Computed values

DFT-LDA predicts that rutile WO2 (remark: doubtful: it includes the strain energy of another functional's geometry) has a formation energy of -2.30 eV atom⁻¹. Experiment gives WO2 (P21/c) a formation enthalpy of -589.6 kJ/mol (298 K, Kubaschewski thermochemical tables).
GGA-PBEsol predicts that ordered CdSe0.5Te0.5 [No. 160] ((0001) biaxial strain, ε = -1.5%) has a softest optical mode frequency at q = 0 (negative if unstable) of 27.00 cm^-1.
PBE+D3(BJ) gives ordered Sb2Se1.5Te1.5 [No. 8] a V/N of 28.5 Å3/atom.
GGA-PBE gives NaScTe2 [I4/mcm] (remark: doubtful: it includes the strain energy of another functional's geometry) a formation energy of -0.99 eV atom⁻¹.
RPBE gives orthorhombic NiGe (shear strain of +2.25% between the [010] and [001] directions) an electronic density of states near the Fermi level (within about 0.2 eV) of 0.296 states/eV per atom.
GGA-PBE predicts that BaCeO2F2 [No. 160] ((10-10) biaxial strain, ε = +1%) has a strain-induced change in total energy of 0.794 meV atom⁻¹ and an average in-plane normal stress (+ tensile, − compressive) of 0.937 GPa.
B3PW91 predicts that ordered GeS0.25Se0.75 [No. 25] (at 1.5 GPa) has a calculated bandgap of 1.21 eV. Experimentally, GeS0.25Se0.75 (alloy, Pnma) has a band gap of 1.27 eV (nanostructure, diffuse reflectance).
GGA-PBEsol gives B19 Mg0.5Cd0.5 a V/N of 20.5 Å3/atom. Experiment gives it a volume of 21.31 Å³/atom (diffraction).